Simulation summary

Crystal & Symmetry & System & Theory & Remark & Result & measured \\
\hline
Cu2AuIn & F-43m & at 12 GPa & SevenNet-l3i5 (machine-learned potential) & without LO-TO splitting & maximum zone-center phonon frequency (no LO-TO splitting) 169 cm⁻¹ & - \\
CrMoO6 & - & free-standing 2D crystal, +0.5% biaxial strain in its plane & PBEsol & - & average electron effective mass 0.96 m_e & - \\
ordered ZrS1.5Se0.5 & P3m1 & - & optB88-vdW & doubtful & density of states within about 0.2 eV of the Fermi energy 0.145 states/eV per atom & - \\
wurtzite aluminum antimonide & P6_3mc & +1.5% biaxial strain in the (0001) plane, other dimensions held & LDA & - & calculated electronic band gap 0.74 eV & unstrained AlSb (F-43m): band gap 1.6 eV \\
sodium bismuth sulfide (NaBiS2) & P4/mmm & - & PBE & - & average volume per atom 23.4 Å³/atom & - \\
ordered Hg0.5Zn0.5S & P6_3mc & - & PET-OMat-S (machine-learned potential) & - & arithmetic mean of the Voigt and Reuss shear moduli 22.81 GPa; Young's modulus (Voigt–Reuss–Hill average) 60.39 GPa; C11 83.63 GPa; C12 42.97 GPa; C13 38.51 GPa; C33 109.2 GPa & - \\
CdSn3O4 & P4mm & - & rev-vdW-DF2 & - & density 6.127 g/cm3; mean NN distance 2.230 Å; lattice constant a 3.920 Å; cell length c 9.393 Å; ⟨dNN⟩ (Cd site, 4-fold coordination) 2.206 Å & - \\
V3Ga2N & P4132 & - & PBE & - & density of states within about 0.4 eV of the Fermi energy 0.626 states/eV per atom & - \\
CrMoN2 & P-3m1 & +0.75% uniaxial strain along [1-100] & PBE & - & density of states within about 0.2 eV of the Fermi energy 0.659 states/eV per atom; mean Fermi velocity ⟨vF⟩ 4.471 10⁵ m/s & - \\
tungsten carbide (WC) & P6_3mc & - & r2SCAN & - & density of states within about 0.2 eV of the Fermi energy 0.229 states/eV per atom; mean Fermi velocity ⟨vF⟩ 3.523 10⁵ m/s & - \\
ordered Sc0.6In0.4N & R-3m & +1.5% biaxial strain in the (0001) plane & MACE-MPA-0+D3(BJ) (machine-learned potential) & - & lowest zone-center optical phonon frequency (negative if imaginary) 75.04 cm⁻¹ & - \\
CuAlCl2Br2 & Cm & +2% uniaxial strain along [010] & HSE06 & - & calculated direct gap Eg,dir 3.134 eV & unstrained CuAlCl2Br2 (alloy, P-42c): optical gap 4.39 eV (diffuse reflectance onset) \\
BST50 (BaSrTi2O6) & R3m & -2.4% biaxial strain in the (0001) plane & rigid-ion Morse (force field) & doubtful & average volume per atom 12.0 Å³/atom & - \\
Hf4Al2CN & P-3m1 & +1% biaxial strain in the (0001) plane & PBEsol & - & density of states within about 0.2 eV of the Fermi energy 0.355 states/eV per atom; strain energy per atom 2.675 meV/atom; direction-averaged in-plane stress σip (positive for tension) 2.677 GPa & - \\
laitakarite (Bi4Se3) & - & - & rev-vdW-DF2 & - & formation enthalpy -0.28 eV/atom & - \\
ZrSi2N4 & P21/m & - & PBE & doubtful: it includes the strain energy of another functional's geometry & formation enthalpy -1.07 eV/atom & - \\